{"compound": "PdNi₂ intermetallic", "space_group": "P-3m1", "method": "SevenNet-l3i5 (machine-learned potential)", "remark": "without LO-TO splitting", "maximum zone-center phonon frequency (no LO-TO splitting) [cm⁻¹]": 279}
{"compound": "HInO₂", "space_group": "Pmn2₁", "system": "(100) surface, film 9.9 angstroms in thickness", "method": "AM05", "remark": "doubtful: it includes the strain energy of another functional's geometry", "surface energy σ [J m-2]": 1.23}
{"compound": "PtCu₂Al₂ intermetallic", "system": "(001) film, ~13 Å thick ({110} of the parent tetragonal lattice), outermost Cu replaced by Ag", "method": "AM05", "work function φ [eV]": 3.31}
{"compound": "Sc2H3P3O9", "space_group": "P63/m", "system": "neutral H vacancy, 34-atom cell", "method": "PBE", "average outward displacement of the defect's nearest neighbors [Å]": -0.010, "max. displacement of host atoms [Å]": 0.018}
{"compound": "1T-HfSe₂", "system": "sheet, 4L", "method": "r²SCAN+rVV10", "E_vac − E_CBM [eV]": 5.12}
{"compound": "Al2SeS", "space_group": "P63mc", "method": "PET-OMAD-S+D3(BJ) (machine-learned potential)", "formation energy per atom [eV/atom]": -0.74}
{"compound": "Cu2O", "space_group": "Pn-3m", "system": "(111) surface, 9.8 Å film", "method": "PBE", "E_vac − E_CBM [eV]": 4.34, "experiment": "Cu2O (Pn-3m): electron affinity = 3.1 eV (approximate value)"}
{"compound": "TaZnB4", "space_group": "Pmmm", "system": "C substituting for B (site 2 of 2), 3.12% C", "method": "PBE", "DOS near E_F (about ±0.4 eV) [states/eV per atom]": 0.179}
{"compound": "zinc-blende CdSe", "system": "(110) surface, film 8.6 angstroms in thickness", "method": "PBE+D3(BJ)", "remark": "doubtful: it includes the strain energy of another functional's geometry", "surface energy σ [J m-2]": 0.45}
{"compound": "In₂BAs₃", "space_group": "P3m1", "system": "(11-20) surface, film 4.1 angstroms in thickness", "method": "PET-MAD-S 1.6 (machine-learned potential)", "surface energy σ [J m-2]": 0.23}
{"compound": "monoclinic ZrO₂", "system": "neutral Zr vacancy (V_Zr), supercell size: 24 atoms", "method": "PBEsol", "remark": "doubtful", "calculated largest gap near E_F [eV]": 3.272, "experiment": "undoped ZrO2 (P21/c): band gap = 5.5 eV"}
{"compound": "pyrite-type PtSb₂", "system": "Si-on-Sb substitution (Si_Sb), substitution level 1/32", "method": "PBE", "substitutional energy [eV]": 0.41}
{"compound": "MgZnO2", "space_group": "Cm", "system": "La substituting for Mg (site 4 of 4), 1 in 8", "method": "r2SCAN", "calculated largest gap near E_F [eV]": 2.326, "calculated HOMO-LUMO energy gap ΔE_HL [eV]": 0.000, "experiment": "Mg0.5Zn0.5O (alloy): band gap = 4.5 eV (film)"}
{"compound": "Cu₃Al₂ intermetallic", "space_group": "C2/m", "method": "EAM (force field)", "volume per atom [A^3/atom]": 12.7}
{"compound": "Al₂In₂S₃Se", "space_group": "Pm", "method": "PBEsol", "bulk modulus K [GPa]": 32}
{"compound": "beta-Ga₂O₃", "system": "(100) surface, film 12.1 angstroms in thickness", "method": "r2SCAN", "E_vac − E_CBM [eV]": 4.80, "experiment": "electron affinity = 4 eV (single crystal, (100) face, photoemission spectroscopy)"}
{"compound": "Ga₃InAs₂P₂", "space_group": "Pm", "system": "neutral antisite In on the Ga sublattice (In_Ga) (site 2 of 6), 32-atom supercell, elemental reference states", "method": "PBE", "remark": "doubtful: it includes the strain energy of another functional's geometry", "ΔE_f [eV]": 0.56}
{"compound": "TiSiO₄", "space_group": "Cmmm", "method": "MACE-MPA-0+D3(BJ) (machine-learned potential)", "bulk modulus K [GPa]": 262}
{"compound": "NiPtGeSi", "space_group": "P2₁/m", "method": "MACE-MPA-0 (machine-learned potential)", "remark": "without LO-TO splitting", "maximum zone-center phonon frequency (no LO-TO splitting) [cm⁻¹]": 327}
{"compound": "Bi₄Te₃S₃", "system": "sheet", "method": "r2SCAN", "calculated electronic band gap [eV]": 0.73}
{"compound": "fluorite-type LuH₂", "system": "(110) surface, film 3.5 angstroms in thickness", "method": "r2SCAN", "DOS near E_F (about ±0.2 eV) [states/eV per atom]": 0.265}
{"compound": "CsCl-type AlRu", "system": "neutral N interstitial (Nᵢ), 32-atom simulation cell, Ru-rich chemical potentials", "method": "MACE-MPA-0 (machine-learned potential)", "ΔE_f [eV]": 0.60}
{"compound": "Ni₄GeSi₃", "space_group": "Pm", "method": "PBE", "DOS near E_F (about ±0.4 eV) [states/eV per atom]": 0.304}
{"compound": "SnSi₄C₅", "space_group": "R3m", "system": "In-on-Si substitution (In_Si) (site 3 of 4), substitution level 1/16", "method": "PBEsol", "substitutional energy [eV]": 3.59}
{"compound": "nickel silicide (NiSi)", "space_group": "Pmmn", "system": "(010) surface, film 4.9 angstroms in thickness", "method": "PBEsol", "⟨d_NN⟩ [Å]": 2.303, "slab thickness d between the centres of the outermost atoms [Å]": 3.191, "closest atom–atom distance [Å]": 2.278}
{"compound": "MgLi₆Cl₈ Suzuki phase", "system": "neutral Cl vacancy (V_Cl) (6-fold site), 30-atom supercell, elemental reference states", "method": "r2SCAN", "remark": "doubtful: it includes the strain energy of another functional's geometry", "ΔE_f [eV]": 5.02}
{"compound": "rubidium potassium chloride (RbKCl₂)", "space_group": "P4/mmm", "system": "(110) surface, film 19.7 angstroms in thickness", "method": "PET-OMat-S (machine-learned potential)", "surface energy σ [J m-2]": 0.10}
{"compound": "alumotantite (TaAlO₄)", "system": "neutral Ta vacancy (V_Ta), supercell size: 48 atoms", "method": "PBEsol", "total spin moment m_s of the cell [μB]": 5, "largest single-site spin moment (m_max) [μB]": 0.686}
{"compound": "Ge5Si", "space_group": "Imm2", "system": "(010) surface, 12.1 Å film, hydrogen-capped", "method": "r2SCAN", "IP [eV]": 4.48}
{"compound": "Ga₂In₂P₃As", "space_group": "Amm2", "method": "PBEsol", "bulk modulus K [GPa]": 71}
{"compound": "indium scandium sulfide (InScS₃)", "space_group": "P6₃/mmc", "system": "(10-10) surface, film 3.6 angstroms in thickness", "method": "PBE", "IP [eV]": 6.24}
{"compound": "Co", "space_group": "Fm-3m", "system": "(111) surface, film 18.3 angstroms in thickness", "method": "PBE", "work function φ [eV]": 4.99, "experiment": "Co (fcc, Fm-3m): work function = 5 eV"}